DFT results

crystal; space group; case; theory; result; lab value
tetragonal Al2AuZr; P4/mmm, no. 123; -; hybrid DFT (HSE06); lowest optical phonon frequency at Γ (imaginary shown as negative) 87.20 1/cm; -
cubic ZrMnF6; Fm-3m, no. 225; constrained to the MnTiF6 lattice; AM05; lowest optical phonon frequency at Γ (imaginary shown as negative) -123.6 1/cm; -
27R-SiC; -; -1% [0001] uniaxial strain; DFT (r2SCAN); "lowest optical phonon frequency at Γ (imaginary shown as negative) 104.0 1/cm; one-third of the trace of the high-frequency dielectric tensor 6.593; mean long-wavelength refractive index 2.568; birefringence Δn (n_e − n_o) 0.032"; "unstrained SiC (3C, F-43m): electronic permittivity 6.52 (index squared extrapolated to zero photon energy, refractive index extrapolation); unstrained SiC (6-layer polytype, P63mc): size of the birefringence 0.043 (at 589 nm, Thibault's sodium-light value); unstrained SiC (6H, P63mc): refractive index 2.6894 (at 498 nm)"
Ca2Pb3O8; C2/m; -; SevenNet-0 (machine-learned potential); lowest optical phonon frequency at Γ (imaginary shown as negative) 64.22 1/cm; -
tetragonal InZnZrHf; I4/mmm, no. 139; 15 GPa; DFT (r2SCAN); lowest optical phonon frequency at Γ (imaginary shown as negative) 75.50 1/cm; -
orthorhombic CuPSe; Pmn21, no. 31; -; DFT (r2SCAN); lowest optical phonon frequency at Γ (imaginary shown as negative) 93.26 1/cm; -
tetragonal Zn6S3Se2Te; P-4m2, no. 115; -; DFT-PBEsol; lowest optical phonon frequency at Γ (imaginary shown as negative) 43.77 1/cm; -
rock-salt SrO; Fm-3m; +0.8% biaxial strain in the (001) plane; DFT (LDA); "lowest optical phonon frequency at Γ (imaginary shown as negative) 199.6 1/cm; one-third of the trace of the high-frequency dielectric tensor 3.865; mean long-wavelength refractive index 1.966; birefringence Δn (n_e − n_o) 0.002"; "unstrained SrO (Fm-3m): refractive index 1.87 (at 589.3 nm, 293 K); unstrained SrO (NaCl type, Fm-3m): electronic permittivity 3.31"
Ga2O3; Ia-3; at 3 GPa; DFT (r2SCAN); "lowest optical phonon frequency at Γ (imaginary shown as negative) 147.2 1/cm; one-third of the trace of the high-frequency dielectric tensor 3.888; mean long-wavelength refractive index 1.972; birefringence Δn (n_e − n_o) 0.000"; "Ga2O3 (C2/m) at ambient pressure: refractive index 1.84 (single crystal, at 980 nm, lower of two values); Ga2O3 (β, C2/m) at ambient pressure: electronic permittivity 3.53"
La5YAu4Ag2; I4mm; -; DFT (r2SCAN); lowest optical phonon frequency at Γ (imaginary shown as negative) 13.58 1/cm; -
tetragonal Ga2ScMg; P4/mmm, no. 123; -; hybrid DFT (HSE06); lowest optical phonon frequency at Γ (imaginary shown as negative) 114.7 1/cm; -
tetragonal In2Rh; P4/mmm, no. 123; -; PET-OMat-S (machine-learned potential); lowest optical phonon frequency at Γ (imaginary shown as negative) 70.99 1/cm; -